Calculated properties

Calculations on rock-salt lanthanum phosphide in Fm3̄m, No. 225 with PBEsol+SOC (remark: doubtful) yield a DOS within ~0.2 eV of E_F of 0.110 states/eV per atom. Calculations on Pb₄Ni₃Pt in R3m, No. 160 with GGA-PBE yield an atomic volume of 19.9 A^3/atom. Calculations on AuTe₂I in Pmma, No. 51 ((010) in-plane biaxial strain of -1.5%) with GGA-PBEsol yield an energy difference ΔE with respect to the unstrained lattice of 2.695 meV atom⁻¹ and an average in-plane normal stress (+ tensile, − compressive) of -0.963 GPa. Calculations on LaGe2TaO8 in I-4m2 with MACE-MPA-0 (machine-learned potential) (remark: without LO-TO splitting) yield an ω_max(Γ) of 836 1/cm. Calculations on FePtPdNi in Pmmm with PET-OMat-S (machine-learned potential) yield an atomic volume of 13.6 A^3/atom. Calculations on tantalum arsenide in Fm3̄m, No. 225 with GGA-PBEsol yield an atomic volume of 17.7 A^3/atom. With PET-MAD-S 1.6 (machine-learned potential), we obtain for 4H-Ge in P63/mmc (remark: without LO-TO splitting) an ω_max(Γ) of 289 1/cm. Measurements on Ge (diamond, Fd-3m) find a highest zone-centre phonon of 300.7 cm⁻¹ (single crystal, 298 K, Raman scattering). Calculations on Ti₂Hf₂CN₃ in Pmm2, No. 25 ((010) in-plane biaxial strain of +1.5%) with PET-OMAD-S (machine-learned potential) yield an energy difference ΔE with respect to the unstrained lattice of 8.603 meV atom⁻¹ and an average in-plane normal stress (+ tensile, − compressive) of 8.355 GPa. With HSE06, we obtain for germanium telluride in P6₃mc, No. 186 a computed energy band gap of 0.61 eV. Experimentally, GeTe (distorted rock salt, R3m) has a band gap of 0.6 eV. With PET-OMat-S (machine-learned potential), we obtain for 15R-zinc sulfide (-1.2% axial strain in the [112̄0] direction) an atomic volume of 20.1 A^3/atom. In the lab, unstrained ZnS (15-layer polytype, R3m) shows a volume of 19.85 Å³/atom (diffraction). Calculations on a freestanding sheet of ordered GaTe₀.₅Se₀.₂₅S₀.₂₅ (+2.4% in-plane biaxial strain) with GGA-PBEsol (remark: doubtful) yield an E_vac − E_VBM of 5.46 eV. Calculations on WTiCN in P3, No. 143 with GGA-PBE yield an atomic volume of 10.9 A^3/atom. With GGA-PBE, we obtain for Al₂LuLaO₆ in P3̄m1, No. 164 ((112̄0)-plane biaxial strain: +2.25%, cell clamped out of plane) a conduction-band effective mass of 0.37 m0. Calculations on lithium nickel oxide in P4/mmm, No. 123 with GGA-PBE yield a net magnetization of 0.10 μB/atom. Calculations on AlBN₂ in P6̄m2, No. 187 (6 GPa) with PW91 yield a conduction-band effective mass of 0.53 m0. With vdW-DF2, we obtain for ordered CuGa₀.₅Al₀.₅S₂ in I4̄, No. 82 ((001) in-plane biaxial strain of +2.25%) an atomic volume of 21.2 A^3/atom. Calculations on SnSi₂C₃ in P3m1, No. 156 with vdW-DF2 yield a DOS within ~0.2 eV of E_F of 0.149 states/eV per atom. Calculations on GeSi₂ in Imma, No. 74 (3 GPa) with Tersoff (force field) yield an atomic volume of 20.2 A^3/atom. With r²SCAN, we obtain for Ba2ZrTiO6 in P4/mmm (remark: doubtful) a conduction-band effective mass of 0.73 m0. With HSE06+D3(BJ), we obtain for Cu₅AgI₆ in Pm, No. 6 (+1.5% [010] uniaxial strain, lateral dimensions fixed) a computed energy band gap of 2.47 eV. Calculations on CoCdO₃ in Pm3̄m, No. 221 with LAK (remark: doubtful: it includes the strain energy of another functional's geometry) yield a formation energy from the elements of -1.00 eV per atom. With PW91, we obtain for V in Im-3m (at 20 GPa) a DOS within ~0.2 eV of E_F of 1.620 states/eV per atom, a mean Fermi speed of 4.325 10⁵ m/s, a Drude plasma energy ħω_p averaged over directions of 8.938 eV and a directionally averaged resistivity–mean free path product of 3.181 10⁻¹⁶ Ω m². Experimentally, V (Im-3m) at ambient pressure has a plasma energy of 5.16 eV (Drude fit by eye to infrared optical constants). With r²SCAN+rVV10, we obtain for CdI2-type iron(II) iodide (+1% axial strain in the [112̄0] direction) an atomic volume of 31.3 A^3/atom. Calculations on W₃HfC₂ in P6₃/mmc, No. 194 with PET-OMAD-S (machine-learned potential) yield an atomic volume of 13.2 A^3/atom.